Computed values

[r²SCAN] lautite (CuAsS): shear modulus = 34.6 GPa, E-modulus = 90 GPa
[PBE] Sr3As2S in P-62m, #189: magnetic moment = 0.0 μB per atom
[r²SCAN+D4] (Br2)(NH3)2 in C2/m, #12: magnetic moment = 0.0 μB per atom
[PBE] Sr3Hg in Pnma, #62: cell volume per atom = 45 A^3/atom
[r²SCAN] Ba2SrPb2O7 in Cmc2_1, #36: cell volume per atom = 17 A^3/atom
[r²SCAN+rVV10] Cs2Au2ICl5 in Cmmm, #65: density = 5.09 g/cm^3, formation energy with respect to competing phases = 11 meV atom⁻¹, cohesive energy of the solid = 2.94 eV per atom, D(E_F) = 0.09 per eV per atom
[r²SCAN] MnIrBeSi in F-43m: formation energy from the elements = -0.3 eV per atom
[r²SCAN+rVV10] CuW3Te2I3 in P-1, #2: density = 8.63 g/cm^3, formation energy with respect to competing phases = 123 meV atom⁻¹, cohesive energy of the solid = 4.33 eV per atom
[r²SCAN] GdBiMn2O6 in Pmc2_1, #26: density = 8.03 g/cm^3, formation energy with respect to competing phases = 51 meV atom⁻¹, cohesive energy of the solid = 5.30 eV per atom
[r²SCAN] Sc2Al in I4/mcm, #140: formation energy from the elements = -0.3 eV per atom
[r²SCAN+rVV10] RbSbSe2 in P-1: density = 4.66 g/cm^3, formation energy with respect to competing phases = -23 meV atom⁻¹, cohesive energy of the solid = 3.08 eV per atom
[PBE] Nb3Ru5 in Cmmm, #65, non-spin-polarized: density = 10.55 g/cm^3, cohesive energy of the solid = 7.06 eV per atom, D(E_F) = 0.65 per eV per atom
[PBE] Ca2CrF6 in Cmmm, #65: magnetic moment = 0.0 μB per atom
[r²SCAN] SrCa3Cu in Cmcm: density = 2.38 g/cm^3, formation energy with respect to competing phases = 13 meV atom⁻¹, cohesive energy of the solid = 2.43 eV per atom, D(E_F) = 0.83 per eV per atom
[r²SCAN] GdRh in Pm-3m, #221: shear modulus = 33 GPa, E-modulus = 89 GPa
[r²SCAN] double perovskite Sr2InTaO6: formation energy from the elements = -2.9 eV per atom
[PBE0] LiBeF3 in R-3c, #167: formation energy from the elements = -3.2 eV per atom; vs lab value: LiBeF3 (phase not stated): formation enthalpy -394.5 kcal/mol (298 K)
[r²SCAN] Cu9O10 in P2/m: computed E_gap = 0.0 eV
[r²SCAN+rVV10] CaNi(CN)2 in P63/mmc: formation energy from the elements = -0.3 eV per atom
[r²SCAN] K2MnS6 in R-3, #148: largest atomic magnetic moment = 2.84 μ_B, magnetisation μ_0M = 0.00 T, energy change from FM to the most stable non-FM ordering = -67 meV per magnetic atom
[r²SCAN+D4] NH4IO4 in I41/a: cell volume per atom = 11 A^3/atom
[r²SCAN] LuMnNi4 in F-43m, #216: formation energy from the elements = -0.4 eV per atom
[a learned potential, harmonic, on a structure that the potential relaxed and DFT didn't] CsSn2I5 in Cmmm, #65, element: Cs: frequency of the softest zone-centre optic mode with a machine-learning interatomic potential (negative when imaginary) = -60 cm⁻¹, highest Γ-point phonon frequency without LO-TO splitting (machine-learning potential) = 113 cm⁻¹, MLIP-predicted frequency of the softest cell-doubling mode (negative for an unstable mode) = -61 cm⁻¹, largest imaginary phonon frequency from a machine-learning potential (given as negative, 0 if none) = -61 cm⁻¹, MLIP maximum phonon frequency = 146 cm⁻¹
[r²SCAN+rVV10] Sc2SI2 in R-3m, #166: computed E_gap = 0.0 eV
[r²SCAN] Li5Mo3O8 in R3m, #160: cell volume per atom = 9 A^3/atom
[HSE06] Sb2SeS2 in Pnma: computed minimum direct band gap = 1.86 eV; vs lab value: Sb2SeS2 (alloy, Pnma): band gap 1.42 eV (film, optical transmission)
[HSEsol] AgBSe2 in I-42d, #122: formation energy from the elements = -0.2 eV per atom
[r²SCAN] FeVO4 in P3_121, #152: largest atomic magnetic moment = 3.65 μ_B, magnetisation μ_0M = 0.00 T, energy change from FM to the most stable non-FM ordering = -33 meV per magnetic atom; vs lab value: FeVO4 (P-1): ordered moment 4.51 μB (for Fe, the largest of three sites, along the ellipse's major axis, at 2 K, by neutron diffraction)
[r²SCAN] RhVO4 in Cmmm, #65: magnetic moment = 0.0 μB per atom
[HSE06] NbIBr3 in Immm: computed E_gap = 1.8 eV
[HSEsol] SrCa2P2 in P-3m1, #164: computed E_gap = 2.2 eV
[r²SCAN] Li2CO3 in C2, #5: cell volume per atom = 11 A^3/atom; vs lab value: Li2CO3 (C2/c): volume 9.74 Å³/atom (diffraction)